Compound, Symmetry, Case, Theory, Result, expt.
BeMg3TeS3, R3m, -, HSE12, calculated smallest direct gap 3.109 eV; hole mass (harmonic mean over directions) 0.681 m_e; shear modulus (Hill average) 24.55 GPa; Young's modulus (Hill average) 64.79 GPa; elastic constant C11 96.84 GPa; elastic constant C12 39.05 GPa, -
Zn4S2SeTe, I-42m, -, M06-SX, calculated smallest direct gap 2.428 eV; hole mass (harmonic mean over directions) 0.313 m_e, -
CaAgSeI, R-3m, -, DSH, calculated smallest direct gap 3.442 eV, -
Cd3Sc3As3SeS2, Cm, -, PBE0, calculated smallest direct gap 3.289 eV, -
PbMgSnS3, P3m1, in the PbCdSnS3 lattice, PBEsol, calculated smallest direct gap 0.339 eV, -
Ba4P2O, Cmce, -, B1WC, calculated smallest direct gap 1.700 eV, -
CdZn2HgSeTe3, Cm, (001) in-plane biaxial strain of +1%, sX-LDA, calculated smallest direct gap 0.922 eV, -
HfTiO4, P21/m, on the lattice of HfSnO4, r²SCAN, calculated smallest direct gap 3.336 eV, -
In2Al2PAs3, P3m1, (10-10) in-plane biaxial strain of +2.4%, HSE06, "calculated smallest direct gap 1.105 eV; energy relative to the unstrained cell 12.12 meV/atom; mean in-plane stress, positive in tension 3.165 GPa", -
CaZrO3, R3c, -, r²SCANh, calculated smallest direct gap 6.008 eV, -
In2Al2P3As, Pmm2, -, PBEsol, calculated smallest direct gap 1.093 eV, -
chalcopyrite AgAlS2, -, -, HSE06, calculated smallest direct gap 3.183 eV, "band gap 3.13 eV (single crystal, room-temperature gap)"